DFT results

With r²SCAN, we obtain for cubic SrRhP [P2$_1$3, cubic] an incompressibility of 95 GPa.

With r2SCAN+rVV10, we obtain for hexagonal TiAs [P6$_3$/mmc, hexagonal] an incompressibility of 131 GPa.

With r²SCAN, we obtain for rhombohedral ZrAl$_8$C$_7$ [R-3m, rhombohedral] an incompressibility of 179 GPa.

Calculations on orthorhombic LuPtAl [Pnma, orthorhombic] with r²SCAN yield an incompressibility of 130 GPa.

With r²SCAN, we obtain for monoclinic InAsO$_4$ [P2$_1$/c, monoclinic] an incompressibility of 197 GPa.

Calculations on rhombohedral ordered PbTe$_{0.5}$S$_{0.5}$ [R-3m, rhombohedral] with r²SCAN yield an incompressibility of 49 GPa.

Calculations on monoclinic Cu$_2$CdSiTe$_2$Se$_2$ [C2, monoclinic] with r²SCAN yield an incompressibility of 60 GPa.

With r²SCAN, we obtain for RhCuB [Fdd2] an incompressibility of 200 GPa.

With r²SCAN, we obtain for orthorhombic CaBeO$_2$ [P2$_1$2$_1$2$_1$, orthorhombic] an incompressibility of 148 GPa.

Calculations on orthorhombic Rb$_3$In$_2$Bi$_3$ [Cmcm, orthorhombic] with r2SCAN+rVV10 yield an incompressibility of 19 GPa.

Calculations on trigonal TlScMo$_2$O$_8$ [P-3m1, trigonal] with r2SCAN+rVV10 yield an incompressibility of 44 GPa.

Calculations on cubic NbRhSb [F-43m, cubic] with r²SCAN yield an incompressibility of 164 GPa.

Calculations on orthorhombic ZrTe$_5$ [Cmcm, orthorhombic] with r2SCAN+D4 yield an incompressibility of 23 GPa.

Calculations on orthorhombic CuGaSeS [Pmm2, orthorhombic] with r²SCAN yield an incompressibility of 78 GPa.

With r²SCAN, we obtain for tetragonal Pd$_5$InP [P4/mmm, tetragonal] an incompressibility of 171 GPa.

Calculations on tetragonal AgCuAl$_2$S$_4$ [I-42m, tetragonal] with r²SCAN yield an incompressibility of 81 GPa.

Calculations on monoclinic Sr$_3$Ge$_2$O$_7$ [P2$_1$/c, monoclinic] with r2SCAN+rVV10 yield an incompressibility of 77 GPa.

Calculations on rhombohedral MnNbCl$_6$ [R-3, rhombohedral] with r2SCAN+U yield an incompressibility of 27 GPa.

In experiments on SmFeO3 (Pnma), the bulk modulus is 183 GPa (orthorhombic perovskite, powder, synchrotron XRD in diamond anvil cell). Calculations on orthoferrite SmFeO$_3$ with r2SCAN+U yield an incompressibility of 190 GPa.

With r²SCAN, we obtain for hexagonal Zn$_4$Al$_2$O$_7$ [P6$_3$/mmc, hexagonal] an incompressibility of 179 GPa.

Calculations on tetragonal Ga$_2$SiSe [I-42d, tetragonal] with r²SCAN yield an incompressibility of 64 GPa.

With r2SCAN+rVV10, we obtain for CsDyBeTe3 [Cmcm] an incompressibility of 24 GPa.

Calculations on orthorhombic TiV$_2$O$_4$ [Imma, orthorhombic] with r2SCAN+U yield an incompressibility of 126 GPa.

Calculations on 1T-ZrSe2 [P-3m1] with r2SCAN+rVV10 yield an incompressibility of 34 GPa.

Calculations on monoclinic BaSrCe$_2$O$_6$ [P2$_1$/m, monoclinic] with r²SCAN yield an incompressibility of 121 GPa.

With r2SCAN+rVV10, we obtain for TlCuTiS3 [Cmcm] an incompressibility of 53 GPa.

Calculations on Hg(CN)2 [I-42d] with r2SCAN+rVV10 yield an incompressibility of 11 GPa.

Calculations on tetragonal Cd$_2$OSe [I-42d, tetragonal] with r²SCAN yield an incompressibility of 75 GPa.

Calculations on Sr2CoTeO6 [P21/c] with r2SCAN+U yield an incompressibility of 139 GPa.

With r²SCAN, we obtain for orthorhombic Ba$_4$Nb$_{14}$O$_{23}$ [Cmmm, orthorhombic] an incompressibility of 181 GPa.

With r²SCAN, we obtain for trigonal Mg$_2$SCl$_2$ [P-3m1, trigonal] an incompressibility of 23 GPa.

With r²SCAN, we obtain for rhombohedral Ti$_4$C$_3$O [R-3m, rhombohedral] an incompressibility of 242 GPa.